{"compound": "hexagonal Ti5Sn3", "space_group": "P63/mcm", "system": "+2.4% biaxial strain in the (0001) plane", "method": "DFT-PBE", "relative change in the (0001) interplanar spacing [%]": -1.002}
{"compound": "cubic NbPt3", "space_group": "Pm-3m", "experiment": "NbPt3 (P21/m): volume 15.35 Å³/atom (diffraction)", "method": "DFT (LDA)", "mean atomic volume [Å³/atom]": 15.1}
{"compound": "Cr3Si-type Nb3Sb", "system": "-1.6% biaxial strain in the (001) plane", "method": "DFT-PBEsol", "remark": "doubtful", "density of states within about 0.2 eV of the Fermi energy [states/eV per atom]": 0.469}
{"compound": "chromatite (calcium chromate)", "system": "+1.5% biaxial strain in the (001) plane, other dimensions held", "method": "DFT-PBE", "εs": 9.5}
{"compound": "orthorhombic GeTi3O8", "space_group": "Cmmm", "method": "rigid-ion Morse (force field)", "mean atomic volume [Å³/atom]": 10.2}
{"compound": "zinc-blende GaP", "space_group": "F-43m", "experiment": "smallest direct gap 2.9 eV (sphalerite)", "method": "DFT (LDA)", "calculated minimum direct energy gap [eV]": 1.678}
{"compound": "trigonal Co2CuAg", "space_group": "P3m1", "method": "PW91", "magnetic moment [Bohr magnetons per atom]": 0.84}
{"compound": "orthorhombic ZrTiSi2", "space_group": "Pmn21", "system": "+1.2% biaxial strain in the (001) plane", "method": "DFT-PBE", "density of states within about 0.2 eV of the Fermi energy [states/eV per atom]": 0.301, "energy relative to the unstrained structure [meV/atom]": 3.836, "mean in-plane stress σ∥ (positive = tensile) [GPa]": 3.514}
{"compound": "tetragonal Y2ScInN4", "space_group": "I-4m2", "system": "+1.5% biaxial strain in the (001) plane", "method": "PW91", "remark": "doubtful", "hole effective mass mh* harmonically averaged over directions [m0]": 0.380}
{"compound": "tetragonal Sc2GaY2N5", "space_group": "I4/mmm", "system": "-0.5% uniaxial strain along [100]", "method": "LAK", "mean atomic volume [Å³/atom]": 12.8}
{"compound": "monoclinic Ag2SnHfO4", "space_group": "Cm", "method": "rev-vdW-DF2", "ρ [g/cm3]": 9.014, "⟨dNN⟩ [Å]": 2.208, "lattice constant a [Å]": 5.256, "unit-cell parameter b [Å]": 5.254, "c lattice constant [Å]": 7.697, "β (conventional cell) [°]": 90.03}
{"compound": "LiF", "space_group": "Fm-3m", "experiment": "volume 8.17 Å³/atom (diffraction)", "method": "DFT (LDA)", "mean atomic volume [Å³/atom]": 7.4}
{"compound": "MoTe2", "system": "sheet, +1% biaxial strain in its plane", "method": "DFT-r2SCAN", "energy relative to the unstrained structure [meV/atom]": 2.077, "mean in-plane 2D stress (positive = tensile) [N/m]": 1.053}
{"compound": "orthorhombic BaVOF4", "space_group": "Fdd2", "method": "PBE+U", "heat of formation [eV atom⁻¹]": -3.48}
{"compound": "trigonal tin nitride", "space_group": "P31c", "method": "PET-OMat-S (machine-learned potential)", "heat of formation [eV atom⁻¹]": 0.25}
{"compound": "monoclinic TiTa2NbC4", "space_group": "Cm", "system": "-1.5% biaxial strain in the (010) plane", "method": "DFT-PBEsol", "density of states within about 0.2 eV of the Fermi energy [states/eV per atom]": 0.311, "energy relative to the unstrained structure [meV/atom]": 10.92, "mean in-plane stress σ∥ (positive = tensile) [GPa]": -10.69}
{"compound": "monoclinic Ge3Si", "space_group": "C2/m", "system": "+3% uniaxial strain along [001]", "method": "DFT-r2SCAN", "calculated energy gap [eV]": 0.29}
{"compound": "hexagonal diamond Si", "space_group": "P63/mmc", "experiment": "Si (phase not stated): hole mass 0.16 m_e (smallest effective mass)", "method": "DFT-PBE", "hole effective mass mh* harmonically averaged over directions [m0]": 0.261}
{"compound": "HfTiO4", "space_group": "Pmmm", "system": "+6.75% shear strain between [001] and [100]", "method": "DFT-r2SCAN", "energy relative to the unstrained structure [meV/atom]": 17.90, "shear stress σs [GPa]": 7.405}
{"compound": "In3Al3P2Sb4", "space_group": "P3m1", "system": "at 0.5 GPa", "method": "DFT-r2SCAN", "lattice constant a [Å]": 4.340, "c lattice constant [Å]": 21.20, "ρ [g/cm3]": 4.680, "⟨dNN⟩ [Å]": 2.567, "minimum distance from Sb to its nearest neighbors [Å]": 2.659, "maximum distance from Sb to its first-shell neighbors [Å]": 2.827}
{"compound": "CoPtAl2", "space_group": "P4/mmm", "system": "on the lattice of CoNiAl2", "method": "DFT-PBE", "density of states within about 0.2 eV of the Fermi energy [states/eV per atom]": 0.366, "average electron speed at the Fermi level [10⁵ m/s]": 5.973, "spin polarisation near the Fermi level [%]": 10.94, "largest local magnetic moment (spin contribution) [μ_B]": 0.703}
{"compound": "GeSi2N4", "space_group": "P21/m", "system": "+4.5% shear strain between [010] and [100]", "method": "PBE+D3(BJ)", "hole effective mass mh* harmonically averaged over directions [m0]": 1.095}
{"compound": "Zr3CoAl2B", "space_group": "Fd-3m", "method": "DFT-PBE", "magnetic moment [Bohr magnetons per atom]": 0.00}
{"compound": "orthorhombic LaPb2TaO6", "space_group": "Pmm2", "method": "SevenNet-l3i5 (machine-learned potential)", "heat of formation [eV atom⁻¹]": -2.25}